Calculations on a (110)-oriented film of NiAl (~8 Å thick, outermost Al replaced by Ga) with vdW-DF yield an E<sub>vac</sub> − E<sub>F</sub> of 4.57 eV. Calculations on the (010) surface of TaNbAl6 [C2/m] (7.7 Å film) with PBEsol yield an E<sub>vac</sub> − E<sub>F</sub> of 4.40 eV. Calculations on a (100)-oriented CrMnB<sub>8</sub> surface [C2/m, no. 12] (10.8 Å slab) with PBE yield an E<sub>vac</sub> − E<sub>F</sub> of 5.32 eV. With RPBE, we obtain for a (100)-oriented FeNiB<sub>2</sub> surface [Pmn2<sub>1</sub>, no. 31] (4.6 Å slab) (remark: doubtful) an E<sub>vac</sub> − E<sub>F</sub> of 4.78 eV. Calculations on a (110)-oriented Cu surface [Fm-3m, no. 225] (7.5 Å slab) with PBEsol yield an E<sub>vac</sub> − E<sub>F</sub> of 4.60 eV. Measurements on it find a work function of 4.7 eV (fcc, (110) face). Calculations on a (111)-oriented bcc Mo surface (3.6 Å slab) with BLYP yield an E<sub>vac</sub> − E<sub>F</sub> of 3.33 eV. Experimentally, the (111) surface of Mo (Im-3m) has a work function of 4.55 eV (bcc, single crystal, (111) face). Calculations on a (0001)-oriented hexagonal close-packed Ti surface (4.6 Å slab) with r2SCAN yield an E<sub>vac</sub> − E<sub>F</sub> of 4.32 eV. Experimentally, it has a work function of 4.45 eV ((0001) face). With PBEsol, we obtain for the (110) surface of MnP-type NiSi [Pnma] (7.0 Å film) an E<sub>vac</sub> − E<sub>F</sub> of 4.67 eV. In experiments on NiSi (Pnma), the work function is 4.82 eV. With optB88-vdW, we obtain for the (111) surface of Nb [Im-3m] (9.4 Å film) an E<sub>vac</sub> − E<sub>F</sub> of 4.06 eV. In the lab, it shows a work function of 4.37 eV (single crystal, (111) face, recommended from several methods). With PBE, we obtain for a sheet of HfSnS2Se2 [P2/m] (3 layers) an E<sub>vac</sub> − E<sub>F</sub> of 6.04 eV. With LDA, we obtain for a (010)-oriented MnP-type PtSi surface (7.3 Å slab) an E<sub>vac</sub> − E<sub>F</sub> of 5.13 eV. When PtSi (Pnma) is measured, the work function is 4.97 eV. Calculations on a (110)-oriented Ni<sub>2</sub>AuSn surface [Fm-3m, no. 225] (6.5 Å slab) with PBE yield an E<sub>vac</sub> − E<sub>F</sub> of 4.78 eV.